DFT results

Crystal  Symmetry  Case  experiment  Functional  Remark  Result
SrBa3Po4  Pm-3m, No. 221  -  -  WC  -  orientationally averaged effective hole mass (harmonic average) 0.274 mₑ
BaCaZnN2  I4mm  -  -  PBEsol  doubtful  orientationally averaged effective hole mass (harmonic average) 0.866 mₑ
InSiS3  C2/m, No. 12  -  -  r2SCAN+rVV10  doubtful  orientationally averaged effective hole mass (harmonic average) 1.008 mₑ
Li2RaGeTe3Se  Cm  -  -  MS0  -  orientationally averaged effective hole mass (harmonic average) 0.688 mₑ
Cs4TeSe5  Cm, No. 8  -  -  r2SCAN  -  orientationally averaged effective hole mass (harmonic average) 2.198 mₑ; energy of mixing ΔE_mix (reference states: Cs2Te3 and Cs2Se3, both in space group Cmc21) -26.52 meV/atom
Ni2SrBaO6  P-6m2, No. 187  -  -  r2SCAN  doubtful  orientationally averaged effective hole mass (harmonic average) 6.356 mₑ
CdHg3Ge2Te8  C2  -  -  r2SCAN+rVV10  -  orientationally averaged effective hole mass (harmonic average) 0.204 mₑ
Al2SeSTe  Cc, No. 9  -  -  PBEsol  doubtful  orientationally averaged effective hole mass (harmonic average) 1.768 mₑ
GaAl2In2P4As  Imm2, No. 44  -  -  PBEsol  -  orientationally averaged effective hole mass (harmonic average) 0.329 mₑ; energy of mixing ΔE_mix (reference states: In2Al3P4As and In2Ga3P4As, both in space group Imm2) -3.336 meV/atom
Zn5S2Te3  I-4m2, No. 119  -  -  r2SCAN+rVV10  -  orientationally averaged effective hole mass (harmonic average) 0.293 mₑ
Ca4Rb2KCsAs4  I4mm, No. 107  -  -  PBEsol  -  orientationally averaged effective hole mass (harmonic average) 1.136 mₑ; arithmetic mean of the Voigt and Reuss shear moduli 10.85 GPa; polycrystalline Young's modulus (Hill) 28.08 GPa; Γ-point frequency of the computational cell's topmost phonon branch 247.4 1/cm; median optical transition energy 3.627 eV; energy of mixing ΔE_mix (reference states: CsRbCa2As2 and KRbCa2As2, both in space group P4mm) 0.485 meV/atom
MgCa5S6  C2/m, No. 12  -  -  LDA  -  orientationally averaged effective hole mass (harmonic average) 0.475 mₑ
rhombohedral TiBaO3  -  -  -  mBJ  doubtful  orientationally averaged effective hole mass (harmonic average) 2.034 mₑ
CdAl4SbP3Se  Pm  -  -  PBEsol  -  orientationally averaged effective hole mass (harmonic average) 0.310 mₑ
SnPb2Mg2S5  R3m, No. 160  -  -  r2SCAN+rVV10+SOC  -  orientationally averaged effective hole mass (harmonic average) 0.276 mₑ
Sc2Se3  P21/m  -  -  PBEsol  -  orientationally averaged effective hole mass (harmonic average) 0.350 mₑ; arithmetic mean of the Voigt and Reuss shear moduli 25.09 GPa; polycrystalline Young's modulus (Hill) 62.97 GPa; Poisson's ratio from the Hill-averaged bulk and shear moduli 0.255; isotropic aggregate VP 4.080 km s⁻¹
γ-InSe  -  -  hole mass = 0.17 m_e (gamma-rhombohedral, along c, quoted measured value from earlier work)  r2SCAN+D3(BJ)  -  orientationally averaged effective hole mass (harmonic average) 0.223 mₑ
Pb2SiGeO6  Fm-3m, No. 225  -  -  HSE06  -  orientationally averaged effective hole mass (harmonic average) 0.491 mₑ; energy of mixing ΔE_mix (reference states: PbSiO3 and PbGeO3, both in space group Pm-3m) -6.912 meV/atom
GaSF  Pnnm, No. 58  two-dimensional (2D) nanosheet, 3 layers thick  -  r2SCAN  doubtful  orientationally averaged effective hole mass (harmonic average) 4.043 mₑ
Li2SeO4  P4_122, No. 91  -  -  SOGGA  doubtful  orientationally averaged effective hole mass (harmonic average) 2.902 mₑ
In3Hg2ZnP3S3  Cm, No. 8  -  -  PBEsol  doubtful: the gap is so narrow that the bands may be inverted  orientationally averaged effective hole mass (harmonic average) 0.127 mₑ
CaZnPH  R-3m  -  -  r2SCAN  -  orientationally averaged effective hole mass (harmonic average) 0.322 mₑ
Al4AsPSb2  C2, No. 5  -  -  r2SCAN  -  orientationally averaged effective hole mass (harmonic average) 0.299 mₑ; energy of mixing ΔE_mix (reference states: Al2AsSb and Al2PSb, both in space group I-42d) 1.033 meV/atom
Ra3BaF8  Pm-3m, No. 221  -  -  r2SCAN  -  orientationally averaged effective hole mass (harmonic average) 3.338 mₑ; arithmetic mean of the Voigt and Reuss shear moduli 22.96 GPa; polycrystalline Young's modulus (Hill) 60.70 GPa; energy of mixing ΔE_mix (reference states: RaF2 and BaF2, both in space group Fm-3m) 2.340 meV/atom; Poisson's ratio from the Hill-averaged bulk and shear moduli 0.322; isotropic aggregate VP 3.724 km s⁻¹
InSbSe3  Cmc2_1, No. 36  -  -  rVV10  doubtful: the gap is so narrow that the bands may be inverted  orientationally averaged effective hole mass (harmonic average) 0.490 mₑ
Cs3Ag2Cl3IBr  I-4m2  -  -  mTASK  -  orientationally averaged effective hole mass (harmonic average) 0.866 mₑ
Pd2GeO6  C2/m, No. 12  two-dimensional (2D) nanosheet, 3 layers thick  -  r2SCAN+D3(BJ)  -  orientationally averaged effective hole mass (harmonic average) 2.312 mₑ
CdZn3Be4S2Te6  Fmm2, No. 42  -  -  HLE16  -  orientationally averaged effective hole mass (harmonic average) 0.444 mₑ
Ga2AgNaTe4  I-42m, No. 121  -  -  r2SCAN  doubtful  orientationally averaged effective hole mass (harmonic average) 0.268 mₑ
In4Au4Te7Se  Cm, No. 8  -  -  r2SCAN  -  orientationally averaged effective hole mass (harmonic average) 0.416 mₑ; energy of mixing ΔE_mix (reference states: AuInTe2 and AuInSe2, both in space group I-42m) 3.369 meV/atom
Bi2MgSr2  Cmc2_1, No. 36  -  -  TM  -  orientationally averaged effective hole mass (harmonic average) 0.398 mₑ
Al5P2Sb3  R3m  -  -  PBEsol  -  orientationally averaged effective hole mass (harmonic average) 0.228 mₑ; arithmetic mean of the Voigt and Reuss shear moduli 33.53 GPa; polycrystalline Young's modulus (Hill) 85.37 GPa; elastic constant C11 112.0 GPa; elastic constant C12 39.02 GPa